DFT results

When ordered Cd0.25Hg0.75Te (space group Amm2) (under +3.6% shear between [001] and [100]) is calculated with DFT (PBEsol), the elastic strain energy is 2.687 meV/atom and the shear stress component is 0.722 GPa. We ran HSE06+D3(BJ) on Cu2Bi2O2SSe (space group P4mm) and found that its theoretical minimum direct band gap is 1.670 eV, its hole conductivity effective mass (directional harmonic mean) is 0.509 m₀, its G_VRH is 48.69 GPa, its E_VRH is 126.1 GPa, its C11 is 183.1 GPa and its C12 is 81.86 GPa. In the lab, BiCuOS0.5Se0.5 (alloy, P4/nmm) shows a band gap of 0.89 eV (infrared diffuse reflectance). When Y2CuAl (space group P4/mmm) is calculated with hybrid DFT (HSE06), the average volume per atom is 22.5 Å^3/atom. We ran PET-OMat-S (machine-learned potential) on MgSnO3 (space group R32) (remark: without LO-TO splitting) and found that its highest Γ-point phonon frequency is 614 cm⁻¹. We ran PBEsol+D3 on Cs3AuCl2 (space group I4/mmm) and found that its theoretical minimum direct band gap is 2.327 eV. When TiMoS2Te2 (space group P3m1) (under +3% shear between [11-20] and [0001]) is calculated with r2SCAN+D3(BJ) (remark: without LO-TO splitting), the highest Γ-point phonon frequency is 402 cm⁻¹. We ran hybrid DFT (HSE06) on TaZr2MoP4 (space group Pmm2) (at the lattice parameters of TaNb2MoP4) and found that its theoretical VBM–CBM gap is 0.00 eV. When Sn3SSe3Te2 (space group P3m1) is calculated with r2SCAN+D3(BJ), the mass density is 5.872 g/cc, the avg. NN distance rNN is 2.749 angstrom, the lattice constant a is 3.888 angstrom, the c lattice constant is 19.02 angstrom and the average distance from the Sn site to its 6 nearest neighbors is 2.772 angstrom.